Computed values

When NbO8Sc2Ta in No. 8 is calculated with LDA, the harmonic mean of the directional hole effective masses is 6.914 m_0.
When Se4Tl3V in No. 217 is calculated with TPSS (remark: doubtful: it includes the strain energy of another functional's geometry), the ΔEf is -0.5 eV atom⁻¹.
When Si substituting for As (site 1 of 5) in In4Ga2As5Sb in P3m1 (6.67% Si) is calculated with PBE+D3(BJ) (remark: doubtful), the net magnetic moment of the simulation cell (spin only) is 0.004 μB and the largest local spin magnetic moment μ_spin is 0.000 μB.
We ran HSE06@PBE on a 2D sheet of MoSeTe in No. 164 (N = 2 layers) and found that its theoretical Eg is 1.5 eV.
When the (11-20) facet of AlInO3 in No. 161 (5.2 Å thick) is calculated with HSE06@PBE, the theoretical lowest direct bandgap is 3.111 eV.
When a thin film exposing the (010) face of B2FeNi (approximately 9 Å thick, indexed in the ordered unit cell, with Co on the outermost Fe sites) is calculated with HSEsol (remark: doubtful: this k-mesh is coarse for a metal), the WF is 5.2 eV.
When YIn3N4 in Pm-3m is calculated with r2SCAN+rVV10, the ΔH_mix relative to YN (Fm-3m) and InN (Fm-3m) is 33.17 meV atom⁻¹.
When ZnSiO3 in Imm2 is calculated with r2SCAN+D4, the theoretical widest gap in the density of states around EF is 3.253 eV and the theoretical highest occupied to lowest unoccupied eigenvalue gap is 3.253 eV.
We ran PBEsol on the (0001) surface of alpha-quartz SiO2 in P3221 (12.7 Å film) and found that its valence band maximum below the vacuum level is 8.4 eV. As measured, SiO2 (amorphous) has an ionisation energy of 9.4 eV.
When Cl incorporated on the S sublattice in zinc-blende CdS (1/16 substitution) is calculated with PBEsol, the substitution energy E_sub is 0.4 eV.
We ran HSEsol on MoSe8W3 in No. 187 and found that its theoretical widest gap in the density of states around EF is 1.410 eV and its theoretical highest occupied to lowest unoccupied eigenvalue gap is 1.410 eV.
We ran LAK on a neutral K monovacancy in KPt2Se3 in No. 166 (vs. pure elements, 24 atoms/cell) (remark: doubtful: it includes the strain energy of another functional's geometry) and found that its defect formation energy is 3.1 eV.
We ran PBEsol on Cd substituting for Ga in Y2ScGaN4 in R3m (1 in 4) and found that its substitution energy E_sub is 2.2 eV.
When a 2D sheet of GeS2Se2Sn in No. 6 (1 monolayer) is calculated with PET-MAD-S 1.6+D3(BJ) (machine-learned potential), the energy of cleavage is 0.3 J m-2.
We ran PBE+U on the (0 1 0) facet of O5TaV in No. 11 (5.6 Å thick) and found that its theoretical lowest direct bandgap is 2.385 eV.
We ran revPBE on a neutral Cu interstitial in Ge3N4 in I-43d (28-atom cell, Ge-rich) (remark: doubtful: it includes the strain energy of another functional's geometry) and found that its defect formation energy is 5.8 eV.
We ran PET-MAD-S 1.6+D3(BJ) (machine-learned potential) on Br7ClNb2 in No. 8 and found that its volume per atom is 29 Å³/atom.
We ran CHGNet 0.3.0 (machine-learned potential) on Al2Se3 in No. 9 and found that its volume per atom is 26 Å³/atom. In experiments on it, the volume is 24.63 Å³/atom (diffraction).
When a thin film exposing the (001) face of NiSi (t ≈ 11 Å, outermost Ni atoms replaced with Pd) is calculated with PBEsol, the WF is 4.6 eV.
We ran GLLB-SC on the (1 1 1) facet of diamond cubic Si in No. 227 (hydrogen-terminated film, 9.5 Å thick) and found that its theoretical lowest direct bandgap is 2.627 eV. Experimentally, bulk Si (diamond, Fd-3m) has a smallest direct gap of 3.4 eV (approximate).
We ran PBEsol on ScInAl2O6 in R3 and found that its volume per atom is 10 Å³/atom.
We ran PBE on alpha-Sn in Fd-3m and found that its near-Fermi-level density of states (DOS, window half-width ≈ 0.4 eV) is 0.100 states/eV per atom.
When a neutral Al vacancy (site 1 of 2) in dhcp Al in No. 194 (vs. pure elements, 48 atoms/cell) is calculated with LDA (remark: doubtful: it includes the strain energy of another functional's geometry), the defect formation energy is 0.6 eV.
We ran HSE06@PBE on a thin film exposing the (100) face of AsIn3PSb (t_film ≈ 9 Å, surface ∥ parent {100}_tet, Bi replacing the outermost As) and found that its CBM depth below vacuum is 3.8 eV.
We ran HSE06 on a 2D sheet of alpha-GeSe (1 monolayer) and found that its CBM depth below vacuum is 3.2 eV. As measured, GeSe (Pnma) has an electron affinity of 4.27 eV (ionisation energy less the band gap).
We ran PET-MAD-S 1.6 (machine-learned potential) on the (0 1 0) facet of AsNb2P in No. 44 (3.4 Å thick) and found that its surface energy γ is 2.0 J m-2.
We ran PBE on the (1 1 0) facet of α-BW in No. 141 (6.7 Å thick) and found that its surface energy γ is 2.3 J m-2.
When the (11-20) facet of AsCo2I in No. 187 (9.0 Å thick) is calculated with PBE, the WF is 4.5 eV.
We ran PBE+D3(BJ) on Ga2In2S3Te in No. 8 and found that its theoretical lowest direct bandgap is 0.708 eV.
We ran MACE-MPA-0 (machine-learned potential) on Ag2AlCu2 in No. 160 (remark: without LO-TO splitting) and found that its highest phonon wavenumber at q = 0 (without LO–TO splitting) is 259 cm⁻¹.
When a 2D sheet of BiGeSbTe4 in No. 160 (1 monolayer) is calculated with vdW-DF-cx (remark: doubtful), the valence band maximum below the vacuum level is 5.3 eV.
When the (10-10) facet of hcp Pt in No. 194 (7.2 Å thick) is calculated with PBEsol (remark: doubtful), the near-Fermi-level density of states (DOS, window half-width ≈ 0.4 eV) is 1.551 states/eV per atom.